When orthorhombic ordered As<sub>0.5</sub>Sb<sub>1.5</sub>Ga<sub>0.5</sub>Al<sub>0.5</sub> [Imm2] is calculated with SCAN (remark: doubtful: it includes the strain energy of another functional's geometry), the heat of formation is 0.07 eV/atom. We ran DFT (PBEsol) on α-quartz SiO<sub>2</sub> [P3<sub>2</sub>21] (-1.2% biaxial strain in the (0001) plane) and found that its atomic volume is 12.6 Å^3/atom. Experimentally, unstrained SiO2 (P3221) has a volume of 12.55 Å³/atom (diffraction). We ran RPBE on monoclinic ZrVC<sub>2</sub> [C2/m] (-0.8% uniaxial strain along [100]) and found that its theoretical E<sub>gap</sub> is 0.00 eV. We ran mBJ on GaAl3O6 [Cm] and found that its electron effective mass m* is 0.44 mₑ. When orthorhombic In<sub>3</sub>N<sub>2</sub>As [Imm2] is calculated with SCAN (remark: doubtful: it includes the strain energy of another functional's geometry), the heat of formation is -0.04 eV/atom. When hexagonal ZrWSi [P-62m] is calculated with TPSS, the DOS near E<sub>F</sub> (about ±0.2 eV) is 0.990 states/eV per atom. We ran DFT (PBEsol) on an isolated sheet of NbSe<sub>2</sub> and found that its DOS near E<sub>F</sub> (about ±0.4 eV) is 0.529 states/eV per atom. We ran DFT (PBEsol) on monoclinic Hf<sub>2</sub>TiNiSi<sub>4</sub> [Pm] and found that its DOS near E<sub>F</sub> (about ±0.2 eV) is 0.521 states/eV per atom. When GaAlAsP [Pm] is calculated with DFT (PBE), the theoretical E<sub>gap</sub> is 1.24 eV. We ran DFT (PBE) on monoclinic Sr<sub>2</sub>LaTaAs<sub>4</sub> [C2/m] and found that its a-axis lattice constant is 14.49 angstrom, its b is 4.121 angstrom, its c-axis lattice parameter is 7.264 angstrom, its density ρ is 6.187 g cm⁻³, its mean distance to the closest neighbouring atom is 2.839 angstrom and its angle between the a and c axes of the conventional cell is 100.3 °. We ran DFT (PBE) on LiAu [R-3m] and found that its atomic volume is 16.0 Å^3/atom. We ran DFT-LDA on CoNiGe2 [Pmc21] and found that its DOS near E<sub>F</sub> (about ±0.2 eV) is 0.337 states/eV per atom. We ran r2SCAN meta-GGA on monoclinic RuFeS<sub>4</sub> [P2/m] (+0.5% biaxial strain in the (010) plane) and found that its theoretical direct band gap is 1.506 eV. When monoclinic SnWSe<sub>4</sub> [P2/m] (at 1 GPa) is calculated with DFT (PBE), the DOS near E<sub>F</sub> (about ±0.2 eV) is 0.389 states/eV per atom. When tetragonal ordered CdSe<sub>0.5</sub>Te<sub>0.5</sub> [P-4m2] is calculated with DFT (PBEsol), the polycrystalline shear wave velocity is 1.601 km s⁻¹ and the Debye characteristic temperature from elastic data is 171.0 K. When tetragonal ordered Zr<sub>0.5</sub>Ti<sub>0.5</sub>N [P4/mmm] is calculated with DFT (PBE), the Debye characteristic temperature from elastic data is 757.2 K. When rhombohedral NaCrSe<sub>2</sub> [R-3m] (+3% biaxial strain in the (0001) plane) is calculated with PW91, the atomic volume is 22.1 Å^3/atom. Measurements on unstrained NaCrSe2 (R-3m) find a volume of 20.50 Å³/atom (300 K, diffraction). We ran DFT (PBEsol) on tetragonal Ba<sub>3</sub>HfSn<sub>2</sub>O<sub>9</sub> [P4/mmm] and found that its theoretical E<sub>gap</sub> is 1.48 eV. When HfZrO4 [Pc] is calculated with r2SCAN meta-GGA, the theoretical E<sub>gap</sub> is 4.44 eV. We ran DFT (PBEsol) on cubic Fe<sub>3</sub>AlGe [Pm-3m] (remark: doubtful: the cell is unstable against strain in DFT) and found that its elastic constant C<sub>11</sub> is 300.2 GPa, its elastic constant C<sub>12</sub> is 8.69 GPa and its elastic constant C<sub>44</sub> is -15.59 GPa. We ran DFT (PBEsol) on ZnGaAlO4 [R3m] (+1.12% shear strain between [11-20] and [1-100]) (remark: doubtful) and found that its direction-averaged hole mass m<sub>h</sub> (harmonic mean) is 1.280 mₑ. We ran DFT (PBE) on orthorhombic ordered Cd<sub>0.5</sub>Zn<sub>0.5</sub>SnSb<sub>2</sub> [Aem2] and found that its atomic volume is 34.5 Å^3/atom. We ran r2SCAN meta-GGA on orthorhombic TiTaNbN<sub>3</sub> [Imm2] (-0.5% uniaxial strain along [010]) and found that its a-axis lattice constant is 3.062 angstrom, its b is 4.323 angstrom, its c-axis lattice parameter is 9.355 angstrom, its density ρ is 9.755 g cm⁻³, its mean distance to the closest neighbouring atom is 2.134 angstrom and its min. Ti–1NN distance is 2.066 angstrom. When W2AlN3 [Immm] is calculated with DFT (PBEsol), the heat of formation is -0.60 eV/atom. When orthorhombic Sr<sub>2</sub>PdO<sub>3</sub> [Immm] (+1.2% biaxial strain in the (001) plane) is calculated with DFT (PBE), the strain energy is 2.605 meV per atom and the average of the two in-plane principal stresses (tension taken as positive) is 2.374 GPa. When chalcopyrite CuGaS<sub>2</sub> [I-42d] is calculated with rSCAN, the atomic volume is 18.7 Å^3/atom. When it is measured, the volume is 18.75 Å³/atom (diffraction). We ran DFT (PBEsol) on tetragonal Ba<sub>2</sub>GaTaO<sub>6</sub> [P4/mmm] (-1.2% biaxial strain in the (100) plane) (remark: doubtful) and found that its maximum distance from Ga to its first-shell neighbors is 2.077 angstrom. When Sc3InN4 [C2/m] (C2/m order with 42% unlike pairs) is calculated with r2SCAN meta-GGA, the atomic volume is 11.8 Å^3/atom. When cubic Ag [Fm-3m] is calculated with DFT (PBE), the DOS near E<sub>F</sub> (about ±0.2 eV) is 0.275 states/eV per atom, the Fermi velocity averaged over the Fermi surface is 13.93 10⁵ m/s, the VRH shear modulus G is 27.52 GPa, the Young's modulus E in the Hill approximation is 75.06 GPa, the elastic constant C<sub>11</sub> is 111.4 GPa and the elastic constant C<sub>12</sub> is 81.76 GPa. Experiment gives Ag (Fm-3m) a shear modulus of 30.3 GPa (fcc), a Young's modulus of 75.8 GPa (fcc), a C11 of 122.2 GPa (fcc, single crystal, 298 K, adiabatic) and a C12 of 89.7 GPa (single crystal, 293 K, isothermal). When tetragonal WTeO<sub>6</sub> [P4/mmm] (at 10 GPa) is calculated with DFT-LDA, the atomic volume is 12.9 Å^3/atom. We ran Stillinger-Weber (force field) on Zn3SSeTe [P3m1] (+3% (11-20) biaxial strain, out-of-plane dimension fixed) and found that its strain energy is 24.47 meV per atom and its average of the two in-plane principal stresses (tension taken as positive) is 4.980 GPa. We ran r2SCAN meta-GGA on TaMoGe2Si2 [Amm2] and found that its theoretical E<sub>gap</sub> is 0.00 eV.